DFT results

Q: What does PBE+D3(BJ) give for Cs2Te3 (space group Cmc21) (+0.75% shear strain between [100] and [010])?
A: The directionally averaged hole effective mass (harmonic mean) is 1.042 m_0.

Q: What does DFT (PBE) give for Ni2CuSn (space group Ama2) (-2.4% biaxial strain in the (001) plane)?
A: The electronic DOS in a window of about ±0.2 eV centered on the Fermi energy is 0.576 states/eV per atom.

Q: What does DFT (PBEsol) give for trigonal ordered K1.5Na0.5SO4 (space group P-3m1) (at 2.5 gigapascals)?
A: The calculated E_g is 5.83 eV.

Q: What does rSCAN give for Na2VNbO6 (space group Fm-3m)?
A: The calculated E_g^dir is 0.829 eV.

Task: estimate the PET-OMat-S (machine-learned potential) result for EuTe (space group Fm-3m).
Answer: v_L (polycrystal) 3.135 km s⁻¹, S-wave velocity of the polycrystalline material 1.841 km s⁻¹ and θ_D from the mean sound velocity 185.4 K
As measured, it has a Debye temperature of 189 K (single crystal, from elastic constants, from ultrasonic elastic constants at 77.6 K).

Task: estimate the DFT (PBE) result for trigonal CdSiCS (space group P3m1) (uniaxially strained by -1% along [0001]).
Answer: effective mass of electrons 0.32 m_0

Q: What does SevenNet-l3i5 (machine-learned potential) give for α-GeTe (space group R3m) (at 3 GPa) (remark: without LO-TO splitting)?
A: The maximum zone-center phonon frequency (no LO-TO splitting) is 87 cm⁻¹.
In experiments on GeTe (rhombohedral, R3m) at ambient pressure, the highest zone-centre phonon is 140 cm⁻¹ (A1 mode, Raman).

Q: What does DFT (PBEsol) give for CeNiSn (space group Pnma)?
A: The ΔH_f is -0.59 eV per atom.